NaReH2Cl8 (space group P-1, triclinic) by r²SCAN+rVV10 -> cell volume per atom 23 Å3/atom
AlSnS2 (space group R-3m) by r2SCAN -> cell volume per atom 21 Å3/atom
Dy2Fe17C3 (space group R-3m, rhombohedral) by r2SCAN -> cell volume per atom 12 Å3/atom
BaLaAlTe4 (space group P21/m, monoclinic) by r²SCAN+rVV10 -> cell volume per atom 35 Å3/atom
K3AcNp2Se6 (space group C2/m, monoclinic) by r²SCAN+rVV10 -> cell volume per atom 32 Å3/atom
Dy2B4O9 (space group P-1, triclinic) by r2SCAN -> cell volume per atom 9 Å3/atom
Ca2Mg2Pd15 (space group R-3m, rhombohedral) by r2SCAN -> cell volume per atom 17 Å3/atom
Mg3In4Ga2 (space group C2/c, monoclinic) by r2SCAN -> cell volume per atom 23 Å3/atom
Na2CO3 (space group P63/mmc) by r2SCAN -> cell volume per atom 12 Å3/atom; vs observed: Na2CO3 (C2/m): volume 11.56 Å³/atom (295 K, diffraction)
Sr2Ca3LaTe6 (space group C2/m, monoclinic) by r²SCAN+rVV10 -> cell volume per atom 34 Å3/atom
CsBe2UCl8 (space group R-3) by r²SCAN+U -> cell volume per atom 28 Å3/atom
VRh2Pt4 (space group C2/m, monoclinic) by r2SCAN -> cell volume per atom 14 Å3/atom